Simulation summary

ordered InSb0.125As0.875 (No. 216) by r²SCAN+rVV10 → pressure coefficient of the highest-frequency mode 5.5 cm-1/GPa, Grüneisen parameter of the highest-frequency mode 1.47, γ_min for phonon modes with ω ≥ 50 cm-1 -2.1, bulk modulus of elasticity 58 GPa
SrIrTeO6 (No. 149) by r²SCAN → pressure coefficient of the highest-frequency mode 5.1 cm-1/GPa, Grüneisen parameter of the highest-frequency mode 0.70, γ_min for phonon modes with ω ≥ 50 cm-1 -0.05, bulk modulus of elasticity 94 GPa
LaPS4 (No. 142) by r²SCAN+rVV10 → pressure coefficient of the highest-frequency mode 3.1 cm-1/GPa, Grüneisen parameter of the highest-frequency mode 0.21, γ_min for phonon modes with ω ≥ 50 cm-1 0.0, bulk modulus of elasticity 39 GPa
Sr3Ga2O6 (I4/mmm) by r²SCAN → pressure coefficient of the highest-frequency mode 4.1 cm-1/GPa, Grüneisen parameter of the highest-frequency mode 0.80, γ_min for phonon modes with ω ≥ 50 cm-1 0.66, bulk modulus of elasticity 126 GPa
L12 Ni3Sn (Pm-3m) by r²SCAN → pressure coefficient of the highest-frequency mode 3.2 cm-1/GPa, Grüneisen parameter of the highest-frequency mode 2.33, γ_min for phonon modes with ω ≥ 50 cm-1 2.2, bulk modulus of elasticity 187 GPa
Fe4Ga (No. 87) by r²SCAN → pressure coefficient of the highest-frequency mode 3.3 cm-1/GPa, Grüneisen parameter of the highest-frequency mode 1.76, γ_min for phonon modes with ω ≥ 50 cm-1 0.86, bulk modulus of elasticity 148 GPa
PaPt5 (F-43m) by r²SCAN → pressure coefficient of the highest-frequency mode 2.5 cm-1/GPa, Grüneisen parameter of the highest-frequency mode 2.18, γ_min for phonon modes with ω ≥ 50 cm-1 2.18, bulk modulus of elasticity 238 GPa
La(CN2)F (No. 63) by r²SCAN → pressure coefficient of the highest-frequency mode 6.2 cm-1/GPa, Grüneisen parameter of the highest-frequency mode 0.31, γ_min for phonon modes with ω ≥ 50 cm-1 -0.12, bulk modulus of elasticity 104 GPa
Cu3AsS4 (No. 215) by r²SCAN (remark: In frozen waves, with the same functional and other k-points, the mode nearest to the one at 270 cm⁻¹ lies at 257, so that frequency is doubtful) → pressure coefficient of the highest-frequency mode 6.0 cm-1/GPa, Grüneisen parameter of the highest-frequency mode 1.52, bulk modulus of elasticity 82 GPa
Ba3YIr2O9 (No. 194) by r²SCAN → pressure coefficient of the highest-frequency mode 8.3 cm-1/GPa, Grüneisen parameter of the highest-frequency mode 1.40, γ_min for phonon modes with ω ≥ 50 cm-1 0.32, bulk modulus of elasticity 133 GPa
forsterite (Mg2SiO4) (Pnma) by r²SCAN → pressure coefficient of the highest-frequency mode 5.2 cm-1/GPa, Grüneisen parameter of the highest-frequency mode 0.68, γ_min for phonon modes with ω ≥ 50 cm-1 0.03, bulk modulus of elasticity 130 GPa [experiment: bulk modulus 128 GPa (olivine, ambient-pressure elasticity measurements)]
CaMoO3 (Pnma) by r²SCAN+U → pressure coefficient of the highest-frequency mode 4.6 cm-1/GPa, Grüneisen parameter of the highest-frequency mode 1.05, γ_min for phonon modes with ω ≥ 50 cm-1 0.34, bulk modulus of elasticity 177 GPa
Sr2LaBiO6 (P21/c) by r²SCAN → pressure coefficient of the highest-frequency mode 6.5 cm-1/GPa, Grüneisen parameter of the highest-frequency mode 1.22, γ_min for phonon modes with ω ≥ 50 cm-1 0.1, bulk modulus of elasticity 117 GPa
ScB12 (No. 225) by r²SCAN → pressure coefficient of the highest-frequency mode 5.9 cm-1/GPa, Grüneisen parameter of the highest-frequency mode 1.19, γ_min for phonon modes with ω ≥ 50 cm-1 -0.27, bulk modulus of elasticity 224 GPa
BaAuSn3 (I4mm) by r²SCAN → pressure coefficient of the highest-frequency mode 5.7 cm-1/GPa, Grüneisen parameter of the highest-frequency mode 1.90, γ_min for phonon modes with ω ≥ 50 cm-1 1.7, bulk modulus of elasticity 56 GPa
W (No. 223) by r²SCAN → pressure coefficient of the highest-frequency mode 1.7 cm-1/GPa, Grüneisen parameter of the highest-frequency mode 2.12, γ_min for phonon modes with ω ≥ 50 cm-1 1.1, bulk modulus of elasticity 315 GPa [experiment: W (Im-3m): bulk modulus 307 GPa]